A neutral Si monovacancy (site 1 of 2) in a sheet of silicon diarsenide (48-site supercell) was studied in r2SCAN+rVV10, where its electron affinity equals 4.7 eV. Substitutional In on the Pd site (next to 4 Pd, 3 Zn and 4 Zr) in trigonal Al1 Pd4 Zn1 Zr2 (#164) (1 of 16 replaced) was studied in MACE-MPA-0 (machine-learned potential), where its substitution energy equals 1.1 eV. Within r²SCAN, the (100) monoclinic Au4 Cu3 In1 Sn4 surface (#12) (film 13.2 angstroms in thickness) is found to have a surface energy of 0.6 J/m². Within HSE06, Zn substituting for Ge in Ti4Co7Ge6 (Im-3m) (1 in 12) is found to have a density of states within about 0.4 eV of the Fermi level of 0.123 states/eV per atom. Substitutional Zr on the Ta site in cubic Al1 Co1 Ni1 Ta1 (#216) (1 of 8 replaced) was studied in PET-OMat-S (machine-learned potential), where its substitution energy equals -0.5 eV. Within r2SCAN+SOC, the (11-20) surface of La2Zr3Zn2 (R3m) (10.2 Å film) (remark: doubtful: it includes the strain energy of another functional's geometry) is found to have a surface energy of 1.2 J/m². Substitutional B on the Zn site in orthorhombic zinc metagermanate (#62) (1 of 8 replaced) was studied in r²SCAN, where its substitution energy equals 1.3 eV. Within LDA, the (100) tetragonal Hf2 Ir1 surface (#139) (film 4.9 angstroms in thickness) (remark: doubtful: it includes the strain energy of another functional's geometry) is found to have a surface energy of 3.1 J/m². the (110) tetragonal Au1 Nb8 surface (#139) (film 6.8 angstroms in thickness) was studied in PBEsol, where its density of states within about 0.2 eV of the Fermi level equals 1.290 states/eV per atom. Within PBEsol+DMFT, the (001) surface of ZrCoSi (Pnma) (17.6 Å film) is found to have a largest lasting moment of a d shell in the paramagnet of 0.274 μB, a largest instantaneous moment of a d shell of 1.419 μB and a mass enhancement of the quasiparticles of 1.233. Within HSE06, the (11-20) trigonal Ba1 Ge1 In1 surface (#156) (film 4.6 angstroms in thickness) (remark: doubtful: it includes the strain energy of another functional's geometry) is found to have a surface energy of 0.6 J/m². the (110) cubic Cl6 K1 V1 surface (#216) (film 13.6 angstroms in thickness) was studied in LDA, where its electron affinity equals 6.5 eV. Within SevenNet-l3i5 (machine-learned potential), monoclinic Mg5 Pt2 (#15) is found to have a lowest optical phonon at the zone centre (negative if imaginary) of 43.19 cm⁻¹. Within r²SCAN, Ca3Ni7Ge2 (R-3m) is found to have a bulk modulus of 105 GPa. A neutral Ag monovacancy (6-fold site) in tetragonal Ag1 Cl3 Cs1 (#139) (40-site supercell) was studied in r²SCAN, where its mean outward shift of the defect site's first shell of neighbours equals 0.196 Å and its largest shift of a host atom equals 0.515 Å. HfSeTe (Pm) was studied in LDA, where its calculated band gap equals 0.0 eV. Within r2SCAN+D3(BJ)-ATM, the (001) tetragonal Nb1 Sn1 Zr1 surface (#139) (film 15.4 angstroms in thickness) is found to have a surface energy of 1.5 J/m². Substitutional Br on the S site in orthorhombic Mg1 S1 Te3 Zn3 (#38) (1 of 4 replaced) was studied in r2SCAN+D3(BJ), where its substitution energy equals 1.0 eV. As measured, MoTe2 (1T' (monoclinic), P21/m) has a work function of 4.5 eV (film, UPS). A nanosheet of monoclinic molybdenum ditelluride (#11) (1L) was studied in mTASK, where its work function equals 4.3 eV. Within PET-MAD-S 1.6 (machine-learned potential), MgScZr2 (P4mm) is found to have a formation energy of 0.0 eV per atom. Within HSEsol, CaAg2GeS4 (I222) is found to have a calculated band gap of 1.2 eV. Substitutional P on the O site (site 2 of 2) in rhombohedral Ca1 Ni4 O8 (#166) (12.5% P doping) was studied in r²SCAN (remark: doubtful: the cells may differ in a second way, such as a distortion that only some of them made, so their differences needn't come from the stated change), where its lattice constant c equals 17.39 Å. tetragonal Al1 Pd5 Zn4 (#123) was studied in HISS, where its density of states within about 0.2 eV of the Fermi level equals 0.243 states/eV per atom. A (010) film of Ru2PtGa3 (about 13 Å thick ({110} on the underlying cubic axes), with Cu for the outermost Ru) was studied in PBEsol, where its mean distance to the nearest neighbour equals 2.588 Å, its height between the outermost atoms equals 11.11 Å and its distance from a replaced site to the nearest atom of the rest of the film equals 2.586 Å. the (001) tetragonal As2 Mg1 Ni4 surface (#136) (film 9.1 angstroms in thickness) was studied in r²SCAN, where its mean distance to the nearest neighbour equals 2.352 Å, its distance between the film's outermost nuclei equals 7.695 Å and its shortest distance between two atoms equals 2.253 Å. tetragonal Pd1 Sr2 (#140) was studied in HISS, where its density of states within about 0.2 eV of the Fermi level equals 0.418 states/eV per atom. Neutral Ru on the Al site in tetragonal Al2 Ru3 Ti1 (#123) (24-atom simulation cell, with respect to the elemental phases) was studied in r2SCAN+D3(BJ)+SOC (remark: doubtful), where its formation energy equals 2.3 eV. Within r²SCAN, the (11-20) hexagonal C2 Sc4 Se1 Sn1 surface (#187) (film 6.8 angstroms in thickness) is found to have a surface energy of 1.4 J/m². orthorhombic B2 In1 V5 (#71) was studied in vdW-DF2, where its volume equals 14 Å³ per atom. Substitutional As on the S site in trigonal Ba2 H2 S1 (#164) (1 of 6 replaced) was studied in HSE06 (remark: doubtful: the run may have ended in a false, metastable or unconverged electronic or spin state), where its lattice constant a equals 4.514 Å and its lattice constant c equals 7.385 Å. Within PBEsol, the (001) orthorhombic Al2 Au1 Ca1 surface (#63) (film 10.5 angstroms in thickness) is found to have a work function of 4.1 eV. cubic Al4 Nb1 Ni16 Ta3 (#215) was studied in PBEsol, where its density of states within about 0.4 eV of the Fermi level equals 0.824 states/eV per atom and its highest zone-centre vibration of the computed cell equals 431.7 cm⁻¹.